Computed values

[CHGNet 0.3.0 (machine-learned potential)] rutile HfO2 (space group P42/mnm), +0.8% biaxial strain in the (001) plane: V/N = 13 Å³ per atom; vs experiment: unstrained HfO2 (P21/c): volume 11.53 Å³/atom (diffraction)
[DFT-LDA] PtNi3Si4 (space group Pm): electronic DOS in a window of about ±0.2 eV centered on the Fermi energy = 0.271 states/eV per atom
[DFT-LDA] Se2 Ti1, atomically thin sheet: min. optical phonon freq. at Γ (imag. as negative) = 140.7 cm⁻¹
[r2SCAN meta-GGA] Co2NiGe2Si (space group P3m1) (remark: doubtful: it includes the strain energy of another functional's geometry): formation energy = 0.0 eV atom⁻¹
[r2SCAN meta-GGA] rutile (TiO2): Voigt–Reuss–Hill shear modulus = 119.6 GPa, Hill-averaged Young's modulus = 306.6 GPa, single-crystal elastic constant C11 = 290.8 GPa, single-crystal elastic constant C12 = 198.2 GPa, single-crystal elastic constant C13 = 165.2 GPa; vs experiment: shear modulus 115 GPa (rutile), Young's modulus 283 GPa (rutile, ceramic), C11 270 GPa (rutile, single crystal), C12 176.6 GPa (rutile), C13 146 GPa (rutile, 298 K)
[DFT (PBE)] Ni1 O6 Ti1 Y2 (space group P4/mmm, #123) (remark: not the ground state): a = 3.833 Å, lattice constant c = 7.711 Å, calculated density = 5.577 g/cm3, ⟨dNN⟩ = 2.045 Å
[PET-OMat-S (machine-learned potential)] C1 N1 Nb1 Ti1 (space group R3m, #160): V/N = 11 Å³ per atom
[optB86b-vdW] TiS2 (space group P63mc), on the lattice of SnS2: conduction-band effective mass = 0.39 m_e; vs experiment: TiS2 (C6 (CdI2 type), P-3m1): electron mass 1.5 m_e (9e+20 carriers per cm³, 298 K, n-type, slightly Ti-rich)
[DFT (PBEsol)] CaSrNF (space group R3m): V/N = 17 Å³ per atom
[DFT-LDA] ordered Bi2S1.5Te1.5, atomically thin sheet (remark: doubtful): E_vac − E_VBM = 5.6 eV
[r2SCAN meta-GGA] Al2 Ba1 Mg3 Nb2 O12 (space group I4mm, #107): theoretical smallest valence-to-conduction band gap at the same k-point = 1.336 eV
[LAK] CsMoO3 (space group Pm-3m), on the lattice of CsMoF3: electronic DOS in a window of about ±0.2 eV centered on the Fermi energy = 0.326 states/eV per atom, spin polarization P close to the Fermi level = 21.01 %, largest single-site spin moment (m_max) = 0.409 μ_B